Simulation summary

HSE06+D3(BJ) gives trigonal TaPt<sub>3</sub>Se<sub>6</sub>Te<sub>2</sub> (No. 156) an average DOS within approximately ±0.4 eV of the Fermi level of 0.290 states/eV per atom.
r²SCAN+D3(BJ) gives cubic tantalum niobium boride (TaNb<sub>3</sub>B<sub>4</sub>) (No. 221) (uniaxial ε_[110] = +1.6%, ε<sub>⊥</sub> = 0) a calculated band gap of 0.00 eV.
DFT (r2SCAN) gives Nb2MnIr3 (Cmmm) (spins parallel) (remark: doubtful) a volume per atom of 15.1 Å³/atom.
DFT (r2SCAN) predicts that tetragonal Na<sub>2</sub>SnBrI<sub>3</sub> (No. 107) (under an applied pressure of 6 GPa) (remark: doubtful: the k-mesh, or the interpolation on it, may be too coarse) has a calculated direct band gap of 0.466 eV.
GLLB-SC gives α-selenium dioxide a calculated band gap of 5.80 eV.
PET-OMat-S (machine-learned potential) predicts that rhombohedral Pb<sub>3</sub>Hg<sub>2</sub>Se<sub>2</sub>Te<sub>3</sub> (No. 160) has a lowest optical phonon frequency at Γ (imaginary shown as negative) of -41.64 cm-1.
mTASK predicts that rhombohedral intermetallic CuRh<sub>5</sub>Al<sub>9</sub> (No. 146) has an average DOS within approximately ±0.4 eV of the Fermi level of 0.374 states/eV per atom.
MS0 gives tetragonal gold cadmium indium selenide (AuCd<sub>2</sub>InSe<sub>4</sub>) (No. 121) a ΔH<sub>f</sub> of -0.44 eV atom⁻¹.
r²SCAN+D3(BJ) gives monoclinic C<sub>18</sub>H<sub>8</sub>N<sub>4</sub>O<sub>2</sub> (No. 14) (under an applied pressure of 2 GPa) a largest H–ligand distance in the first coordination shell of 1.082 Å and a ΔV/V of -8.940 %.
DFT (PBEsol) predicts that trigonal intermetallic PtAg<sub>3</sub>Au<sub>3</sub>In<sub>5</sub> (No. 156) has a volume per atom of 21.1 Å³/atom.
DFT (r2SCAN) gives Cu3SbTe4 (I-42m) (+1% biaxial strain in the (001) plane) a volume per atom of 28.1 Å³/atom.
HSE06+D3 gives C14H24Si2 (C2/m) (at 1 GPa) a volume per atom of 9.0 Å³/atom. In experiments on C14H24Si2 (C2/m) at ambient pressure, the volume is 10.27 Å³/atom (173 K, diffraction).
DFT (PBEsol) predicts that hexagonal intermetallic Hf<sub>2</sub>CoAl<sub>3</sub> (No. 194) has an average DOS within approximately ±0.4 eV of the Fermi level of 0.879 states/eV per atom, a spin polarization near E<sub>F</sub> of 0.16 %, a VRH shear modulus G of 94.32 GPa, an aggregate Young's modulus Y (VRH) of 230.9 GPa, a second-order elastic constant C<sub>11</sub> of 257.4 GPa and a second-order elastic constant C<sub>12</sub> of 80.30 GPa.
PET-MAD-S 1.6 (machine-learned potential) gives BSc3N4 (Imm2) a volume per atom of 12.3 Å³/atom.
MGGAC predicts that trigonal SnGeTe<sub>3</sub> (No. 162) (biaxially strained by -3% in the (0001) plane) has a calculated band gap of 0.00 eV.
DFT (r2SCAN) gives monoclinic intermetallic AgAuCu<sub>4</sub> (No. 12) a minimum first-shell coordination distance d<sub>min</sub> of Cu of 2.575 Å and a largest Cu–ligand distance in the first coordination shell of 2.860 Å.
hybrid DFT (HSE06) predicts that rhombohedral sodium iron oxide (NaFeO<sub>3</sub>) (No. 148) has a ΔH<sub>f</sub> of -1.18 eV atom⁻¹.
DFT (PBEsol) predicts that trigonal W<sub>3</sub>Se<sub>2</sub>Te<sub>4</sub> (No. 156) has a reciprocal of the direction-averaged inverse hole effective mass of 0.644 m_e.
DFT (r2SCAN) gives rhombohedral intermetallic Nb<sub>2</sub>Co<sub>3</sub>Cu (No. 166) an average DOS within approximately ±0.2 eV of the Fermi level of 1.235 states/eV per atom, a VRH shear modulus G of 109.5 GPa, an aggregate Young's modulus Y (VRH) of 284.6 GPa, a second-order elastic constant C<sub>11</sub> of 406.4 GPa, a second-order elastic constant C<sub>12</sub> of 149.7 GPa and a second-order elastic constant C<sub>13</sub> of 155.2 GPa.
DFT (r2SCAN) gives trigonal CsKTeSe (No. 156) an effective mass of electrons of 0.37 m_e.
SCAN+rVV10 gives rhombohedral cesium ytterbium oxide (CsYbO<sub>2</sub>) (No. 166) (remark: 4f levels left out) a reciprocal of the direction-averaged inverse hole effective mass of 1.116 m_e.
hybrid DFT (HSE06) predicts that B1 strontium oxide (biaxially strained by +1% in the (110) plane) has a calculated direct band gap of 4.875 eV, a reciprocal of the direction-averaged inverse hole effective mass of 0.965 m_e, an E(ε) − E(0) of 2.105 meV/atom and an average of the two in-plane principal stresses (tension taken as positive) of 1.872 GPa. Experimentally, unstrained SrO (NaCl type, Fm-3m) has a smallest direct gap of 5.79 eV (single crystal, 2 K, direct gap at X point).
DFT (r2SCAN) gives cubic lutetium manganese copper oxide (LuMn<sub>4</sub>Cu<sub>3</sub>O<sub>12</sub>) (No. 204) (with the lattice vectors of LuV<sub>4</sub>Cu<sub>3</sub>O<sub>12</sub>) a calculated band gap of 0.00 eV.
DFT (PBEsol) gives hexagonal intermetallic NiAuPd<sub>3</sub>In (No. 187) a ΔH<sub>f</sub> of -0.16 eV atom⁻¹.